Simulation summary

When Sr₂CoWO₆ (Fm-3m) (pressurized to 2 GPa) is calculated with PBE, the unit-cell parameter a is 7.937 Å, the density is 6.829 g/cm^3, the mean nearest-neighbour (NN) spacing is 2.118 Å and the mean distance between the cobalt site and the 6 closest atoms is 2.036 Å.

When Sn₂Ge₃Si₃ (Cm) is calculated with r2SCAN, the unit-cell parameter a is 13.68 Å, the lattice parameter b is 4.076 Å, the cell length c is 7.141 Å, the density is 4.572 g/cm^3, the mean nearest-neighbour (NN) spacing is 2.472 Å and the β angle of the conventional unit cell is 100.0 deg.

Measurements on ZrNI (Pmmn) find a = 4.114, b = 3.724, c = 9.431 Å (on the paper's own axes) and a density of 5.31 g/cm³ (FeOCl type, X-ray density, X-ray powder diffraction). When alpha-ZrNI is calculated with PBE+D3(BJ), the unit-cell parameter a is 3.735 Å, the lattice parameter b is 4.100 Å, the cell length c is 9.367 Å, the density is 5.374 g/cm^3 and the mean nearest-neighbour (NN) spacing is 2.413 Å.

We ran PBE on GeSiN2O (Cc) (at 2 GPa) and found that its unit-cell parameter a is 9.174 Å, its lattice parameter b is 5.649 Å, its cell length c is 5.014 Å, its density is 3.700 g/cm^3, its mean nearest-neighbour (NN) spacing is 1.712 Å and its minimum first-shell coordination distance d_min of Si is 1.646 Å.

We ran r2SCAN on Ti₃Ta₃Ru₄Cu₂ (P-3m1) ((0001)-plane biaxial strain: -2.4%) and found that its unit-cell parameter a is 4.271 Å, its cell length c is 11.05 Å, its density is 11.58 g/cm^3, its mean nearest-neighbour (NN) spacing is 2.615 Å, its minimum first-shell coordination distance d_min of Ti is 2.582 Å and its maximum first-shell bond length around titanium is 3.118 Å.

We ran PBEsol on Pd₅CoSi₂Ge (Amm2) (uniaxially strained by -3% along [100]) and found that its unit-cell parameter a is 3.473 Å, its lattice parameter b is 11.23 Å, its cell length c is 6.297 Å, its density is 9.730 g/cm^3, its mean nearest-neighbour (NN) spacing is 2.387 Å and its minimum first-shell coordination distance d_min of Ge is 2.340 Å.

We ran PBEsol on Hf3ZrO8 (P-42m) (-1% uniaxial strain along [001]) and found that its unit-cell parameter a is 5.041 Å, its cell length c is 5.104 Å, its density is 9.661 g/cm^3, its mean nearest-neighbour (NN) spacing is 2.053 Å, its minimum first-shell coordination distance d_min of Hf is 2.041 Å and its maximum first-shell bond length around hafnium is 2.058 Å.

Experiment gives FeAl (Pm-3m) a = 2.909 Å (CsCl type) and a density of 5.6 g/cm³. We ran PBEsol on CsCl-type FeAl and found that its unit-cell parameter a is 2.846 Å, its density is 5.966 g/cm^3, its mean nearest-neighbour (NN) spacing is 2.465 Å, its minimum first-shell coordination distance d_min of Al is 2.465 Å and its maximum first-shell bond length around aluminum is 2.465 Å.

When Ti3V2N5 (R-3m) (at 15 GPa) is calculated with PBEsol, the unit-cell parameter a is 2.898 Å, the cell length c is 35.35 Å, the density is 6.112 g/cm^3 and the mean nearest-neighbour (NN) spacing is 2.040 Å.

When W₂MoGeSi₅ (Fmm2) ((001)-plane biaxial strain: +0.8%) is calculated with LDA, the unit-cell parameter a is 4.560 Å, the lattice parameter b is 13.70 Å, the cell length c is 7.809 Å, the density is 9.213 g/cm^3, the mean nearest-neighbour (NN) spacing is 2.578 Å and the minimum first-shell coordination distance d_min of Ge is 2.587 Å.

We ran PBE on TiNb₂N₃ (C2/m) ((001)-plane biaxial strain: -3.6%) and found that its unit-cell parameter a is 5.152 Å, its lattice parameter b is 8.909 Å, its cell length c is 5.515 Å, its density is 7.608 g/cm^3, its mean nearest-neighbour (NN) spacing is 2.120 Å and its minimum first-shell coordination distance d_min of Ti is 2.083 Å.

When CoPt (P4/mmm) is measured, the density is 15.5 g/cm³ (permanent magnet grade). When CoPt (Pm-3m) is calculated with PBEsol, the unit-cell parameter a is 2.968 Å, the density is 16.14 g/cm^3 and the mean nearest-neighbour (NN) spacing is 2.570 Å.

When Ge₂BiSbTe₅ (P1) is calculated with PBEsol, the unit-cell parameter a is 6.047 Å, the lattice parameter b is 7.384 Å, the cell length c is 7.416 Å, the density is 6.697 g/cm^3 and the mean nearest-neighbour (NN) spacing is 2.856 Å.

We ran PBEsol on LuNbO₄ (P-4m2) (pressurized to 20 GPa) and found that its unit-cell parameter a is 3.446 Å, its density is 9.226 g/cm^3, its mean nearest-neighbour (NN) spacing is 2.047 Å, its minimum first-shell coordination distance d_min of Nb is 1.998 Å, its maximum first-shell bond length around niobium is 1.998 Å and its relative volume change is -8.219 %.

When Sn2PtS6 (P-3m1) is calculated with PBE+D3(BJ), the unit-cell parameter a is 3.632 Å, the cell length c is 16.38 Å, the density is 5.546 g/cm^3 and the mean nearest-neighbour (NN) spacing is 2.517 Å.

When Ga4Br7 (R-3m) is calculated with r2SCAN, the unit-cell parameter a is 7.361 Å, the cell length c is 44.94 Å, the density is 3.960 g/cm^3, the mean nearest-neighbour (NN) spacing is 2.566 Å, the minimum first-shell coordination distance d_min of Br is 2.327 Å and the maximum first-shell bond length around bromine is 2.547 Å.

When Zr₂Ge₂PCl (P4mm) is calculated with PBE, the unit-cell parameter a is 3.691 Å, the cell length c is 8.095 Å, the density is 5.934 g/cm^3 and the mean nearest-neighbour (NN) spacing is 2.702 Å.

We ran r2SCAN+D3(BJ) on In₃Ga₅Se₆S₂ (P3m1) ((0001)-plane biaxial strain: +2%) and found that its unit-cell parameter a is 3.884 Å, its cell length c is 32.20 Å, its density is 4.860 g/cm^3, its mean nearest-neighbour (NN) spacing is 2.509 Å, its minimum first-shell coordination distance d_min of In is 2.522 Å and its maximum first-shell bond length around indium is 2.785 Å.

When MgGd₄Co (F-43m) is calculated with PBE+U, the unit-cell parameter a is 13.78 Å.

When In4Al3P3As4 (R3m) (-0.5% biaxial strain in the (0001) plane) is calculated with PBEsol, the unit-cell parameter a is 4.096 Å, the cell length c is 70.83 Å, the density is 4.515 g/cm^3, the mean nearest-neighbour (NN) spacing is 2.464 Å, the minimum first-shell coordination distance d_min of As is 2.487 Å and the maximum first-shell bond length around arsenic is 2.633 Å.

When Hf₃V₄Fe₃Si₆ (P-62m) is calculated with PBE, the unit-cell parameter a is 7.375 Å and the cell length c is 4.914 Å.

When Y₃NiAlS₇ (P6₃) (FM spin arrangement) is calculated with PBE, the unit-cell parameter a is 9.552 Å, the cell length c is 6.193 Å, the density is 3.915 g/cm^3 and the mean nearest-neighbour (NN) spacing is 2.427 Å.

When Mg₂TiSiO₆ (R3) (pressurized to 6 GPa) is calculated with PBE, the unit-cell parameter a is 4.918 Å, the cell length c is 13.50 Å, the density is 3.884 g/cm^3, the mean nearest-neighbour (NN) spacing is 1.856 Å, the minimum first-shell coordination distance d_min of Ti is 1.886 Å and the maximum first-shell bond length around titanium is 2.057 Å.

When a sheet of Bi2Se3 is calculated with r2SCAN, the unit-cell parameter a is 4.143 Å, the lattice parameter b is 10.33 Å, the mean nearest-neighbour (NN) spacing is 2.771 Å and the distance between the outermost atomic planes is 6.176 Å.

Experimentally, LuAuGe (P63mc) has a = 4.377, c = 7.117 Å (single crystal, 295 K, single-crystal X-ray diffraction). When LuAuGe (P6₃mc) is calculated with PBE, the unit-cell parameter a is 4.448 Å, the cell length c is 7.170 Å, the density is 12.02 g/cm^3, the mean nearest-neighbour (NN) spacing is 2.751 Å, the minimum first-shell coordination distance d_min of Lu is 2.946 Å and the maximum first-shell bond length around lutetium is 3.585 Å.

When unstrained MnTe (hexagonal, P63/mmc) is measured, the density is 6 g/cm³ (298 K). When MnTe (Cmcm) (uniaxially strained by +1.2% along [010]) is calculated with PBEsol, the unit-cell parameter a is 3.872 Å, the lattice parameter b is 7.480 Å, the cell length c is 5.722 Å, the density is 7.317 g/cm^3, the mean nearest-neighbour (NN) spacing is 2.728 Å and the minimum first-shell coordination distance d_min of Te is 2.728 Å.

We ran r2SCAN on NbSiC₂ (P3m1) (uniaxially strained by +1.2% along [0001]) and found that its unit-cell parameter a is 3.198 Å, its cell length c is 16.65 Å, its density is 4.898 g/cm^3, its mean nearest-neighbour (NN) spacing is 1.974 Å, its minimum first-shell coordination distance d_min of C is 1.900 Å and its maximum first-shell bond length around carbon is 2.201 Å.

When MnNBr (P-6m2) (pressurized to 1 GPa) is calculated with rVV10 (remark: not the ground state), the unit-cell parameter a is 3.522 Å, the cell length c is 10.26 Å, the density is 4.484 g/cm^3, the mean nearest-neighbour (NN) spacing is 2.125 Å, the minimum first-shell coordination distance d_min of Mn is 2.135 Å and the maximum first-shell bond length around manganese is 2.671 Å.

Measurements on CdSnO3 (perovskite, Pnma) find a = 7.8 Å (monoclinic pseudocubic cell, 8 formula units, on the paper's own axes). Measurements on unstrained CdSnO3 (perovskite type, Pnma) find a density of 7.615 g/cm³ (X-ray cell volume). When CdSnO3 (Pnma) (+2.25% uniaxial strain along [010]) is calculated with r2SCAN, the unit-cell parameter a is 5.582 Å, the lattice parameter b is 8.100 Å, the cell length c is 5.458 Å, the density is 7.512 g/cm^3, the mean nearest-neighbour (NN) spacing is 2.110 Å and the minimum first-shell coordination distance d_min of Cd is 2.263 Å.

We ran PBE on PtCuAl₃ (P3m1) ((0001)-plane biaxial strain: +2%) and found that its unit-cell parameter a is 4.325 Å, its cell length c is 5.031 Å, its density is 6.920 g/cm^3, its mean nearest-neighbour (NN) spacing is 2.493 Å, its minimum first-shell coordination distance d_min of Al is 2.452 Å and its maximum first-shell bond length around aluminum is 3.151 Å.

We ran PBE+D3(BJ) on AuInCl4 (C2/m) and found that its unit-cell parameter a is 11.69 Å, its lattice parameter b is 3.799 Å, its cell length c is 7.031 Å, its density is 4.887 g/cm^3, its mean nearest-neighbour (NN) spacing is 2.564 Å and its β angle of the conventional unit cell is 99.22 deg.

When Re2WMoTe8 (Pm) is calculated with PBE+D3(BJ), the unit-cell parameter a is 6.290 Å, the lattice parameter b is 3.409 Å, the cell length c is 13.64 Å, the density is 9.537 g/cm^3, the mean nearest-neighbour (NN) spacing is 2.692 Å and the β angle of the conventional unit cell is 95.34 deg.